With SCAN, we obtain for PbSnTe2 in R-3m (remark: doubtful: it includes the strain energy of another functional's geometry) an E$_{f}$ of -0.31 eV per atom.
With HSE12, we obtain for a neutral H interstitial in rhombohedral MnCr$_{2}$GeS$_{6}$ in R3 (calculated in a cell of 30 atoms) (remark: doubtful) a calculated widest gap in the density of states around E$_{F}$ of 0.373 eV.
With DFT-r2SCAN, we obtain for trigonal Mn$_{6}$CN$_{2}$(11$\bar{2}$0) surface in P$\bar{3}$1m (7.1 Å thick) (remark: doubtful) a specific surface energy of 1.83 J m-2.
With DFT-PBEsol, we obtain for a neutral Mn vacancy in MnCo3 in P-6m2 (36-atom cell) (remark: doubtful) a mean outward NN displacement Δr around the defect of -0.018 angstrom and a maximum host-atom displacement Δr$_{max}$ of 0.034 angstrom.
Calculations on In at the Hg position in trigonal ordered Cs$_{0.5}$Rb$_{0.5}$Cd$_{0.5}$Hg$_{0.5}$Sb in P3m1 (1 out of 4) with DFT-r2SCAN yield an a-axis length of 4.891 angstrom, a c of 11.45 angstrom, an avg. dopant–NN distance (3 neighbors) of 2.873 angstrom and a relative change in volume per atom of 1.117 %.
With DFT-HSE06, we obtain for tetragonal Ag$_{2}$AlBSe$_{4}$ in I$\bar{4}$ a calculated minimum direct band gap of 2.466 eV.
Calculations on tetragonal NaAg$_{2}$Cl$_{3}$(001) surface in I4/mmm (16.4 Å thick) with r2SCAN-L yield a calculated minimum direct band gap of 2.922 eV.
With HSE12s, we obtain for rosiaite-type manganese antimonate(11$\bar{2}$0) surface (10.4 Å thick) a net spin moment of 0.56 Bohr magnetons per atom.
Calculations on a neutral native Co interstitial in tetragonal CoAl$_{2}$ in P4/mmm (24-atom cell, Al-rich growth conditions) with r2SCAN+rVV10 yield a formation energy E$_{f}$ of 0.43 eV.
With DFT-HSE06, we obtain for a neutral P vacancy (site 6 of 6) in orthorhombic TaWMoP$_{3}$ in Pmm2 (relative to the pure elements, supercell of 48 atoms) (remark: doubtful: it includes the strain energy of another functional's geometry) a formation energy E$_{f}$ of 4.00 eV.
With DFT (LDA), we obtain for tetragonal Sr$_{2}$SbBr in I4$_{1}$/amd a Debye temperature (elastic) of 210.2 K.
With DFT-PBEsol, we obtain for P at the S position (next to 2 Sn and 1 Ti) in rhombohedral TiSn$_{3}$S$_{8}$ in R$\bar{3}$m (1 out of 16) a total spin magnetic moment of the cell of 0.996 μB and a maximum site-projected spin moment of 0.289 μB.
With DFT-r2SCAN, we obtain for C at the N position (site 2 of 8) in rhombohedral ordered Sc$_{0.5}$In$_{0.5}$N in R3m (1 out of 24) a substitutional energy of 4.07 eV.
With r2SCAN+SOC, we obtain for a neutral Ru vacancy (site 3 of 4) in tetragonal Ta$_{2}$WRu$_{9}$ in P4/mmm (calculated in a cell of 48 atoms) a near-Fermi-level density of states (DOS, window half-width ≈ 0.4 eV) of 1.008 states/eV per atom.
With DFT-PBEsol, we obtain for hexagonal Nb$_{2}$Mn$_{3}$Rh in P6$_{3}$/mmc a near-Fermi-level density of states (DOS, window half-width ≈ 0.4 eV) of 1.103 states/eV per atom.
With v2-sregTM, we obtain for orthorhombic Hf$_{2}$Ga$_{2}$Al in Fdd2 a near-Fermi-level density of states (DOS, window half-width ≈ 0.4 eV) of 0.487 states/eV per atom.
With DFT-PBEsol, we obtain for a neutral native Se interstitial in trigonal La$_{3}$Se$_{2}$S in P$\bar{3}$m1 (relative to the pure elements, supercell of 24 atoms) a formation energy E$_{f}$ of 0.58 eV.
Calculations on the (010) surface of RhCu5Al6 in Cmmm (18.9 Å film) with r2SCAN+D3(BJ)-ATM+SOC yield a near-Fermi-level density of states (DOS, window half-width ≈ 0.2 eV) of 0.223 states/eV per atom.
With DFT-r2SCAN, we obtain for In at the Ge position (4-fold site) in tetragonal Sr$_{2}$Pt$_{4}$AlGe$_{3}$ in P$\bar{4}$m2 (1 out of 12) a near-Fermi-level density of states (DOS, window half-width ≈ 0.4 eV) of 0.508 states/eV per atom.
Calculations on tetragonal SrHN(110) surface in I4mm (10.6 Å thick) with HLE17 yield a CBM depth below vacuum of 1.38 eV.
Calculations on tetragonal ordered PbSe$_{0.5}$Te$_{0.5}$(101) surface in P4/nmm (8.4 Å thick) with DFT-HSE06 yield a calculated minimum direct band gap of 1.173 eV. Measurements on bulk PbSe0.5Te0.5 (alloy, Fm-3m) find a band gap of 0.3 eV (300 K, optical gap).
With DFT-PBEsol, we obtain for Ir at the Ge position in monoclinic zirconium germanate in C2/c (1 out of 4) a total spin magnetic moment of the cell of 1 μB and a maximum site-projected spin moment of 0.621 μB.
Calculations on tetragonal BaPt$_{4}$Si$_{4}$(100) surface in I4/m (8.4 Å thick) with optPBE-vdW (remark: doubtful: it includes the strain energy of another functional's geometry) yield a specific surface energy of 1.25 J m-2.
Calculations on orthorhombic K$_{2}$TlBr$_{3}$(001) surface in Immm (13.9 Å thick) with DFT-r2SCAN yield a specific surface energy of 0.25 J m-2.
With WC, we obtain for a neutral Bi vacancy in monoclinic bismuth phosphide in P2/m (calculated in a cell of 32 atoms) a near-Fermi-level density of states (DOS, window half-width ≈ 0.4 eV) of 0.296 states/eV per atom.
With MACE-MPA-0 (machine-learned potential), we obtain for a neutral O vacancy in cubic strontium scandate in Fd$\bar{3}$m (relative to the pure elements, supercell of 56 atoms) a formation energy E$_{f}$ of 4.85 eV.
With EV93, we obtain for YMnAlS4 in Imma (remark: not the ground state) a calculated E$_{gap}$ (HOMO-LUMO) of 0.000 eV.
With HSE12+SOC, we obtain for HfZrPtSe6 in Cm a calculated minimum direct band gap of 1.370 eV.
With DFT-r2SCAN, we obtain for orthorhombic ordered Cd$_{0.5}$Zn$_{0.5}$O(100) surface in Pna2$_{1}$ (5.9 Å thick) a specific surface energy of 0.90 J m-2.
Calculations on triclinic Ag$_{5}$In$_{4}$(001) surface in P$\bar{1}$ (8.8 Å thick) with DFT-HSE06 yield a calculated band gap E$_{g}$ of 0.00 eV.
With DFT-r2SCAN, we obtain for rhombohedral Ca$_{2}$Pd$_{3}$Au in R$\bar{3}$m an a-axis length of 5.488 angstrom and a c of 13.36 angstrom.
Calculations on B2PSb in R3m with DFT (LDA) yield a calculated widest gap in the density of states around E$_{F}$ of 0.290 eV and a calculated E$_{gap}$ (HOMO-LUMO) of 0.290 eV.